{"formula": "GaIn5PSbAs4", "sg": "Cm, No. 8", "xc": "DFT (PBE)", "energy of mixing ΔE_mix (reference states: In5GaPSb5 and In5GaPAs5, both in space group Cm) [meV/atom]": 15.21}
{"formula": "SnSSe", "sg": "P-3m1, No. 164", "case": "P dopant on a Se site (PSe), under -0.8% of biaxial strain in the (0001) plane (on the ordered crystal's own axes), 1 in 8", "xc": "r²SCAN+D3(BJ)-ATM", "remark": "doubtful: the moment doesn't fit the electron count, so bands are partly filled on this k-mesh", "total magnetization of the cell [μ_B]": 0.778, "maximum local spin moment [μ_B]": 0.247}
{"formula": "(110) zinc-blende ZnS surface", "sg": "F-43m, No. 216", "case": "5.7 Å film", "xc": "PBE0@PBE", "computed lowest direct band-gap energy E_dir [eV]": 4.398, "lab value": "bulk ZnS (F-43m): band gap = 3.7 eV (295 K, optical transmission)"}
{"formula": "(11-20) In2PSb surface", "sg": "R3m, No. 160", "case": "4.4 Å film", "xc": "revPBE+D3(BJ)", "remark": "doubtful: it includes the strain energy of another functional's geometry", "E_surf [J/m2]": 0.55}
{"formula": "Sn3ZnO4", "sg": "I4mm, No. 107", "case": "2D form, 3 layers", "xc": "r²SCAN+D3(BJ)-ATM", "remark": "doubtful", "EA [eV]": 3.90}
{"formula": "Ba2BiPbO6", "sg": "C2/m", "xc": "MS2", "mean density of states in a window of roughly ±0.4 eV centred on E_F [states/eV per atom]": 0.092, "energy of mixing ΔE_mix (reference states: BaBiO3 and BaPbO3, both in space group C2/m) [meV/atom]": -10.55}
{"formula": "MgMn2Te3", "sg": "P-3m1", "case": "Cu substituting for Mn (next to 1 Mg, 1 Mn and 6 Te), 1 in 12", "xc": "DFT (PBE)", "energy of substitution [eV]": 0.59}
{"formula": "Cs2NF", "sg": "Imm2, No. 44", "xc": "PET-MAD-S 1.6 (machine-learned potential)", "remark": "without LO-TO splitting", "top zone-centre optical mode [cm⁻¹]": 240}